Simulation summary

formula	symmetry	case	measured	method	remark	result
rock-salt CTi	-	-	shear modulus = 182 GPa (cubic, polycrystal, 293 K), Young's modulus = 460 GPa (293 K), C11 = 512 GPa (single crystal), C12 = 113 GPa, C44 = 175 GPa	DFT (r2SCAN)	-	density of states N(E) averaged over approximately E$_{F}$ ± 0.2 eV 0.129 states/eV per atom; Voigt–Reuss–Hill shear modulus 193.6 GPa; Hill-averaged Young's modulus 466.6 GPa; elastic stiffness c11 532.8 GPa; elastic stiffness c12 129.0 GPa; elastic stiffness c44 188.3 GPa
Bi$_{4}$GeTe$_{7}$	P$\bar{3}$m1, trigonal	[1$\bar{1}$00], [0001] shear strain component = +6.75%	unstrained Bi4GeTe7 (P-3m1): band gap = 0.22 eV (0 K, intrinsic conductivity against temperature)	PBE0	doubtful: the step to a band edge, which was taken from another method's bands, may not hold here	calculated E$_{gap}$ 1.20 eV
BiO$_{6}$Pb$_{2}$Ta	Pmna, orthorhombic	-	-	MACE-MPA-0 (machine-learned potential)	-	Voigt–Reuss–Hill shear modulus 41.02 GPa; Hill-averaged Young's modulus 109.0 GPa; Poisson's ratio (Voigt–Reuss–Hill average) 0.328; longitudinal sound velocity v$_{l}$ (polycrystalline) 4.108 km/s; isotropic aggregate V$_{S}$ 2.078 km/s; Debye temperature from elastic constants 276.8 K
O$_{2}$SnZn	P4mm, tetragonal	-	-	DFT (PBEsol)	doubtful	harmonic mean of the directional hole effective masses 1.065 m₀
NbO$_{2}$	-	atomically thin sheet, under an in-plane biaxial strain of +0.5%	-	PET-OMAD-S (machine-learned potential)	-	E$_{strain}$ 0.999 meV/atom; mean in-plane stress (σ$_{xx}$ + σ$_{yy}$)/2 (negative in compression) 1.277 N/m
O$_{4}$SiTi	P2, monoclinic	-1.5% strain applied along the [001] axis	-	rigid-ion Morse (force field)	without LO-TO splitting	top zone-centre optical mode 1027 cm-1
diamond (C)	-	under 1.5 GPa pressure	C (Fd-3m) at ambient pressure: volume = 5.67 Å³/atom (293 K, diffraction)	MACE-MPA-0 (machine-learned potential)	-	cell volume per atom 5.7 Å³ per atom
O$_{10}$Ta$_{3}$V	Pm, monoclinic	-	-	DFT-LDA	-	average nearest-neighbor distance at the 6-coordinate V site 1.911 Å
CdCu$_{2}$O$_{4}$Sn	C2/m, monoclinic	-	-	MACE-MPA-0+D3(BJ) (machine-learned potential)	-	enthalpy of formation -1.17 eV/atom
GeN$_{4}$Si$_{2}$	P2$_{1}$/m, monoclinic	-	-	DFT (r2SCAN)	-	calculated minimum direct band gap 4.065 eV
rutile-type O$_{2}$Si	-	-	-	MACE-MPA-0+D3(BJ) (machine-learned potential)	-	energy difference ΔE with respect to the Imma phase 60.13 meV/atom
FeCo9	P-6m2	+3% uniaxial strain along [1-100]	-	DFT (PBE)	-	net magnetic moment μ 1.68 Bohr magnetons per atom
Ge3Si5	Cm	+3% uniaxial strain along [100]	-	GW (G0W0 from PBE)	-	calculated minimum direct band gap 1.201 eV
LiRuF6	R-3	-	a = 5.074, c = 13.524 Å (299 K, synchrotron powder XRD)	DFT (PBE)	-	ρ 3.334 g cm⁻³; average nearest-neighbor distance 1.908 Å; length of lattice vector a 5.297 Å; c 13.65 Å; average nearest-neighbor distance at the 6-coordinate Ru site 1.887 Å
In$_{6}$La	P4/nbm, tetragonal	-1.5% strain applied along the [100] axis	-	DFT (PBEsol)	-	c 8.570 Å; ρ 7.506 g cm⁻³; average nearest-neighbor distance 2.925 Å; shortest center-to-vertex distance in the In coordination polyhedron 2.735 Å; d$_{max}$ from In to its first coordination shell 3.446 Å; average lateral strain 0.270 %
C$_{6}$Ta$_{4}$TiW	P3m1, trigonal	-	-	DFT (PBE)	-	enthalpy of formation -0.57 eV/atom